Mn2AlB2 MAB phase in Cmmm
functional: GGA-PBEsol
D(E) averaged from about 0.2 eV below to about 0.2 eV above E_F: 0.547 states/eV per atom
spin polarization near the Fermi level: 17.83 %
largest on-site spin moment: 0.346 μ_B
experimental value: ordered moment = 0.71 μB (for Mn, 1.6 K, neutron powder diffraction)

Fe3Sn in Pm-3n
functional: r²SCAN
net magnetic moment μ: 2.03 Bohr magnetons per atom
experimental value: Fe3Sn (P63/mmc): saturation moment per atom = 1.7 μB (single crystal, 2 K, SQUID magnetometry)

CoPt5Cu4 in P4/mmm, #123
functional: GGA-PBEsol
softest optical mode frequency at q = 0 (negative if unstable): 43.62 cm-1

Mo3S3Se2Te in Cm
functional: rev-vdW-DF2
ΔE_f: -0.78 eV/atom

Ga2TeSe in P-6m2
functional: HSE06+D3
softest optical mode frequency at q = 0 (negative if unstable): 15.57 cm-1

CrPt in P4/mmm, #123, -2% uniaxial strain along [001]
functional: mBEEF
theoretical E_gap: 0.00 eV

Nb3Ni4 in I4/mmm, #139
functional: GGA-PBEsol
volume per atom: 13.5 Å^3/atom

TlAgMnSnI6 in R3, #146
functional: r²SCAN
net magnetic moment μ: 0.50 Bohr magnetons per atom

PtZrSe3Te in Pm, #6, +0.75% uniaxial strain along [001]
functional: r2SCAN+rVV10
volume per atom: 24.5 Å^3/atom

CdAl4SbAs3Se in Pm, #6, +2.25% biaxial strain in the (100) plane
functional: HSE
d_max from Cd to its first coordination shell: 2.792 Å
out-of-plane strain normal to (100): -1.303 %

Ge2MnSe4 in C2/m, spins up-up-down
functional: LDA (VWN)
net magnetic moment μ: 0.10 Bohr magnetons per atom

RbBaTeF in P4/nmm, #129
functional: HSE
volume per atom: 32.6 Å^3/atom